Simulation summary

Q: What does r²SCAN give for Ni₂CoIrSi₄ in Pm (remark: doubtful: it includes the strain energy of another functional's geometry)?
A: The formation energy from the elements is -0.53 eV atom⁻¹.

Task: estimate the PET-MAD-S 1.6 (machine-learned potential) result for AlInN₂ in R3m.
Answer: formation energy from the elements -0.76 eV atom⁻¹

Q: What does PBE give for ZnBaNF in P4/nmm?
A: The formation energy from the elements is -1.48 eV atom⁻¹.

Q: What does PBEsol give for PdCo₂Si₆ in Immm?
A: The formation energy from the elements is -0.50 eV atom⁻¹.

Q: What does PET-OMat-S (machine-learned potential) give for In₄Cu₃ in I4/mmm?
A: The formation energy from the elements is 0.05 eV atom⁻¹.

As measured, Li2O (Fm-3m) has a formation enthalpy of -143.1 kcal/mol, or -2.068 eV/atom (298.15 K).
Q: What does MACE-MPA-0 (machine-learned potential) give for Li₂O in Pn3̄m?
A: The formation energy from the elements is -1.61 eV atom⁻¹.

Q: What does PBEsol give for Sr2HfPbO6 in P4/m?
A: The formation energy from the elements is -2.64 eV atom⁻¹.

Q: What does revPBE give for WTaSSe₃ in P3m1 (remark: doubtful: it includes the strain energy of another functional's geometry)?
A: The formation energy from the elements is -0.64 eV atom⁻¹.

Task: estimate the PBEsol result for Ba2ZrPbO6 in P4/mmm.
Answer: formation energy from the elements -2.55 eV atom⁻¹

Task: estimate the MACE-MPA-0+D3(BJ) (machine-learned potential) result for Al₄TeSe₂S in P3m1.
Answer: formation energy from the elements -0.60 eV atom⁻¹

Task: estimate the r²SCAN result for LiAuS in Fddd.
Answer: formation energy from the elements -0.84 eV atom⁻¹

Task: estimate the SevenNet-0 (machine-learned potential) result for HfY₂SiO₇ in Cm.
Answer: formation energy from the elements -3.39 eV atom⁻¹

Task: estimate the revTPSS result for Al₆Ti₂Ta in C222 (remark: doubtful: it includes the strain energy of another functional's geometry).
Answer: formation energy from the elements -0.11 eV atom⁻¹

Task: estimate the PBE result for NbLiS₃ in P4mm (remark: doubtful: it relaxed to a cell whose proportions differ from the given one's by over 8%).
Answer: formation energy from the elements -0.88 eV atom⁻¹

Q: What does revPBE give for Si₄C₃Ge in P4̄m2 (remark: doubtful: it includes the strain energy of another functional's geometry)?
A: The formation energy from the elements is 0.10 eV atom⁻¹.

Measurements on PtSi (Pnma) find a formation enthalpy of -120 kJ/mol (298.15 K).
Q: What does LDA give for PtSi in Fm3̄m (remark: doubtful: it includes the strain energy of another functional's geometry)?
A: The formation energy from the elements is -0.34 eV atom⁻¹.

Task: estimate the MACE-MPA-0+D3(BJ) (machine-learned potential) result for Al₅InP₆ in P31m.
Answer: formation energy from the elements -0.50 eV atom⁻¹

Q: What does SevenNet-0 (machine-learned potential) give for LuYO2F2 in R3m?
A: The formation energy from the elements is -3.89 eV atom⁻¹.

Task: estimate the PET-OMat-S (machine-learned potential) result for Zr₃Ge₃N₈ in R3.
Answer: formation energy from the elements -0.67 eV atom⁻¹

Task: estimate the LDA result for WTeO₆ in P4/mmm (remark: doubtful: it includes the strain energy of another functional's geometry).
Answer: formation energy from the elements -1.71 eV atom⁻¹

Task: estimate the r²SCAN result for Sr2TiRuO6 in P4/mmm (remark: doubtful: it includes the strain energy of another functional's geometry).
Answer: formation energy from the elements -2.77 eV atom⁻¹

Q: What does PET-MAD-S 1.6 (machine-learned potential) give for WTaZrC₃ in P3̄m1 (P3̄m1 site ordering, fraction of unlike pairs = 33%)?
A: The formation energy from the elements is -0.56 eV atom⁻¹.

Measurements on WO3 (α) find a formation enthalpy of -842.9 kJ/mol (298 K).
Q: What does WC give for WO₃ in P2₁/c (remark: doubtful: it includes the strain energy of another functional's geometry)?
A: The formation energy from the elements is -2.20 eV atom⁻¹.

Task: estimate the r²SCAN result for Hg₂Cd₅SeTe₆ in Imm2.
Answer: formation energy from the elements -0.48 eV atom⁻¹

Task: estimate the PBEsol result for Mn₂BaSrO₅ in Pmmm.
Answer: formation energy from the elements -2.26 eV atom⁻¹

Task: estimate the r²SCAN result for Sn₂TiSiO₈ in Cmm2 (remark: doubtful: it includes the strain energy of another functional's geometry).
Answer: formation energy from the elements -2.47 eV atom⁻¹

Task: estimate the PBE+D3(BJ) result for Ga₂Tl₂S₃Se in Pm (remark: doubtful: it includes the strain energy of another functional's geometry).
Answer: formation energy from the elements -0.41 eV atom⁻¹

Task: estimate the PBE result for GaInSe₃ in Cm (remark: doubtful: it includes the strain energy of another functional's geometry).
Answer: formation energy from the elements -0.43 eV atom⁻¹

Q: What does PBE give for TiHf₃N₄ in Cmmm?
A: The formation energy from the elements is -1.87 eV atom⁻¹.

As measured, AgI (P63mc) has a formation enthalpy of -61.8 kJ/mol (iodargyrite, 298 K).
Task: estimate the PBEsol result for beta-AgI.
Answer: formation energy from the elements -0.35 eV atom⁻¹

Task: estimate the SCAN result for Zr₂GeSiO₈ in Pm (remark: doubtful: it includes the strain energy of another functional's geometry).
Answer: formation energy from the elements -2.96 eV atom⁻¹

Task: estimate the MACE-MPA-0 (machine-learned potential) result for HfMgSi in P6₃/mmc.
Answer: formation energy from the elements -0.21 eV atom⁻¹